Computed values

compound & space group & system & measured & method & remark & result \\
\hline
MnNi6Al & P4/mmm & - & - & DFT-r2SCAN & - & ρ 8.15 g/cm^3; signed distance to the hull of all other phases (positive above) 8 meV atom⁻¹; E_coh 4.63 eV/atom; electronic DOS g(E_F) 0.48 per eV per atom \\
face-centered cubic Au & - & - & shear modulus 28 GPa (fcc, 293 K), Young's modulus 80 GPa & DFT-r2SCAN & - & modulus of rigidity (G) 18 GPa; modulus of elasticity 52 GPa \\
Si2Se & Pmmn & - & - & DFT-HSE06 & - & calculated smallest direct gap 0.20 eV; calculated fundamental gap including spin–orbit effects 0.20 eV \\
CrMoS4 & P-6m2 & - & - & r²SCAN+rVV10 & - & magnetic moment 0.00 μ_B/atom \\
paraelectric BaAl2O4 & - & - & BaAl2O4 (P63): density 3.99 g/cm³ & DFT-r2SCAN & - & ρ 4.06 g/cm^3; signed distance to the hull of all other phases (positive above) -20 meV atom⁻¹; E_coh 6.26 eV/atom \\
Li2Cu5Si4O14 & P-1 & - & - & DFT-HSE06 & - & calculated band gap 4.09 eV \\
BaMn2Ge2 (105) & I4/mmm & - & - & DFT-r2SCAN & - & E_surf 0.86 J/m^2 \\
mazorite (Ba3(PO4)2) & - & - & - & DFT-HSE06 & - & calculated smallest direct gap 7.10 eV \\
Hg2ZnS3 & Cmc21 & - & - & DFT-r2SCAN & the crystal is unstable & energy change ΔE on losing sulfur as a solid 0.40 eV per S atom \\
ReCo2 (110) & Fd-3m & - & - & DFT-r2SCAN & - & E_surf 2.98 J/m^2 \\
Ca2HfO4 & Pbam & - & - & G0W0 from r²SCAN & - & minimum direct band gap E_g (G0W0 on r2SCAN) 6.27 eV; G₀W₀/r²SCAN gap difference E_g(direct) − E_g(fundamental) 0.00 eV \\
B2 ScIr & Pm-3m & - & volume 16.48 Å³/atom (diffraction) & first-order quasi-harmonic phonons in HSE06 (with r²SCAN's k-mesh correction) & - & HSE06 volume at room temperature including vibrational effects 16.58 Å³/atom; fraction of the positive contribution to thermal expansion canceled by modes with negative Grüneisen parameters at room temperature (HSE06) 0.00 % \\
SrPdGe3 & I4mm & - & - & r²SCAN+rVV10 & - & formation energy per atom -0.58 eV/atom \\
corundum (Al2O3) & - & - & volume 8.48 Å³/atom (diffraction) & r²SCAN+rVV10 & - & volume 8.5 Å³/atom \\
rutile TiO2 & P42/mnm & - & density 4.26 g/cm³ (rutile, specific gravity) & r²SCAN+U+rVV10 & - & ρ 4.26 g/cm^3; signed distance to the hull of all other phases (positive above) 5 meV atom⁻¹ \\
Ca2InOsO6 & P21/c & - & - & DFT-r2SCAN & - & largest atomic magnetic moment 1.38 Bohr magnetons; magnetisation μ_0M 0.00 T; energy gain of the FM state over the most stable alternative spin configuration -16 meV per magnetic atom \\
AgSn3Te4 & P2/c & - & - & r²SCAN+rVV10 & - & bulk modulus K 52 GPa \\
AgVI3 & R-3 & - & - & DFT-r2SCAN & - & ρ 5.35 g/cm^3; signed distance to the hull of all other phases (positive above) 26 meV atom⁻¹; E_coh 2.88 eV/atom \\
Mg2ZnTe3 & Cmc21 & - & - & G0W0 with the Wannier-Mott model (from r²SCAN) & with the binding by the Wannier-Mott model & calculated G0W0+BSE optical gap 3.58 eV; lowest direct excitonic transition energy from G₀W₀ and the Bethe–Salpeter equation 3.58 eV \\
spinel Y2MgS4 & - & - & - & r²SCAN+rVV10 & - & modulus of rigidity (G) 26 GPa; modulus of elasticity 69 GPa \\
Fe2Co3Si & Cmmm & - & - & DFT-r2SCAN & - & magnetic moment 1.79 μ_B/atom \\
Fe2Al3Si3 & P21/c & - & - & DFT-r2SCAN & - & magnetic moment 0.00 μ_B/atom \\
Ba3MnN3 (10-12) & P63/m & - & - & DFT-r2SCAN & - & E_surf 0.55 J/m^2 \\
Sr2SeCl2 & P-3m1 & - & - & DFT-r2SCAN & - & magnetic moment 0.00 μ_B/atom \\
Ba2InOsO6 & Fm-3m & - & - & DFT-HSE06 & - & volume 13.8 Å³/atom \\
KNa(OH)2 & P21/m & - & - & DFT-r2SCAN & - & ρ 2.17 g/cm^3; signed distance to the hull of all other phases (positive above) 26 meV atom⁻¹; E_coh 3.46 eV/atom \\
Mg2InPN4 & Pmn21 & - & - & DFT-HSE06 & - & calculated smallest direct gap 3.24 eV; calculated fundamental gap including spin–orbit effects 3.22 eV \\
Ca2GeSiN4 & I-42m & - & - & DFT-r2SCAN & - & ρ 3.76 g/cm^3; signed distance to the hull of all other phases (positive above) 361 meV atom⁻¹; E_coh 4.75 eV/atom \\
TbCrSe3 & Pnma & - & - & DFT-HSE06 & 4f levels left out & calculated smallest direct gap 0.76 eV \\
GaAlAsP (11-20) & R3m & - & - & DFT-r2SCAN & - & E_surf 0.87 J/m^2 \\
NiAs-type CoAs & - & - & - & r²SCAN+rVV10 & the magnetic order is undecided & largest atomic magnetic moment 0.43 Bohr magnetons; magnetisation μ_0M 0.00 T; abs(P(E_F)) 0.00 %; energy gain of the FM state over the most stable alternative spin configuration -3 meV per magnetic atom \\
ε-Fe & - & non-spin-polarized & Fe (Fe I, Im-3m): density 7.84 g/cm³; Fe (Im-3m): cohesive energy 416.3 kJ/mol (enthalpy of atomisation) & DFT-r2SCAN & - & ρ 9.40 g/cm^3; E_coh 4.01 eV/atom; electronic DOS g(E_F) 1.136 per eV per atom \\